Calculated properties

We ran r²SCAN+rVV10 on Ge5Te3 [Cmcm] and found that its atomic volume is 28.4 A^3/atom. When BaCoTe3 [P4mm] is calculated with r2SCAN, the largest site-resolved magnetic moment is 1.73 μB, the saturation magnetisation μ_0M_s is 0.00 T, the magnitude of the spin polarization at the Fermi level is 0.00 % and the energy of the lowest non-ferromagnetic order relative to the ferromagnetic state is -102 meV per magnetic atom. We ran a learned potential, on a structure that the potential relaxed and DFT didn't on P3N5 [P2_1/c] and found that its equilibrium volume V0 from ML force field relaxation only (no DFT relaxation) is 10.95 A^3/atom, its formation energy from a machine-learning potential on its own relaxed structure without DFT relaxation is -0.279 eV/atom and its ΔE_MLIP vs. competing phases (MLIP-relaxed, not DFT-relaxed) is 38 meV per atom. Measurements on P3N5 (Imm2) find a volume of 9.25 Å³/atom (diffraction). Measurements on P3N5 (phase not stated) find a formation enthalpy of -71.4 kcal/mol, or -0.387 eV/atom (relative to white phosphorus). We ran r2SCAN on ZnBe3WN4 [R3m] and found that its ρ is 7.27 g/cm^3 and its cohesive energy of the solid is 5.28 eV/atom. When MgMn4Ge3 [P4/nmm] is calculated with r2SCAN (remark: the magnetic order is undecided), the largest site-resolved magnetic moment is 4.00 μB, the saturation magnetisation μ_0M_s is 0.18 T, the magnitude of the spin polarization at the Fermi level is 4 % and the energy of the lowest non-ferromagnetic order relative to the ferromagnetic state is -55 meV per magnetic atom. We ran r2SCAN on Ag2ZrGa [Fm-3m] and found that its atomic volume is 17.9 A^3/atom. We ran r²SCAN+rVV10 on Bi2IrVTe6 [Pm] and found that its net magnetic moment μ is 0.00 Bohr magnetons per atom. We ran r²SCAN+U on VOF [P1] and found that its calculated band-gap energy is 0.85 eV.